First-principles data

With PBEsol, we obtain for ordered CuGa$_{0.5}$Al$_{0.5}$S$_2$ (I$\bar{4}$) a calculated minimum direct energy gap of 1.052 eV.
Calculations on ZrSi$_5$C$_6$ (P3m1) with r2SCAN yield a hole eff. mass (directional harmonic avg.) of 0.832 m_e.
As measured, TiO2 (anatase, I41/amd) has a band gap of 3.28 eV (commercial powder, 9 m2/g). Calculations on TiO$_2$ (P3$_2$21) with HSE03 yield a calculated E$_{gap}$ of 4.72 eV.
With PBEsol, we obtain for AlNi$_4$As$_3$ (P$\bar{6}$m2) (-1% uniaxial strain parallel to [0001]) a strain averaged over the two transverse directions of 0.328 %.
As measured, unstrained SiO2 (quartz, P3121) has a band gap of 9.0 eV (approximate). With HSE06@PBE, we obtain for SiO2 (P6222) (+1.6% biaxial strain in the (11-20) plane, other dimensions held) a calculated E$_{gap}$ of 7.20 eV.
Calculations on perovskite-type Mn$_4$C (Pm$\bar{3}$m) with PET-OMat-S (machine-learned potential) yield a bulk modulus of 226 GPa.
With WC, we obtain for a sheet of NbS$_2$ (remark: without LO-TO splitting) a highest optical phonon frequency at Γ of 400 cm^-1.
Calculations on ordered AlP$_{0.5}$As$_{0.25}$Sb$_{0.25}$ (Cm) with GFN1-xTB (tight binding) yield a G$_{VRH}$ of 29.59 GPa, an E$_{Hill}$ of 77.36 GPa, a VRH Poisson's ratio of 0.307, a H$_V$ (empirical estimate) of 4.468 GPa, a polycrystalline longitudinal sound velocity of 5.562 km s⁻¹ and a polycrystalline shear wave velocity of 2.934 km s⁻¹.
With LDA, we obtain for a sheet of GeSe (biaxially strained in plane by +2%) a wavenumber of the lowest-lying optical phonon at the Brillouin zone centre (negative if imaginary) of 70.98 cm^-1.
With PBEsol, we obtain for zinc-blende InAs (F$\bar{4}$3m) (+2.4% (111) biaxial strain, out-of-plane dimension fixed) a mean distance to the closest neighbouring atom of 2.664 Å, a shortest bond length from In to its first coordination sphere of 2.664 Å and a largest In–ligand distance in the first coordination shell of 2.685 Å.
With revPBE, we obtain for Co$_3$Hf$_3$Ge$_2$Si (P$\bar{6}$) a calculated E$_{gap}$ of 0.00 eV.
In experiments on ZrO2 (P42/nmc), the volume is 11.16 Å³/atom (diffraction). Calculations on ZrO2 (P42/nmc) with PBE yield a cell volume per atom of 11.6 Å3/atom.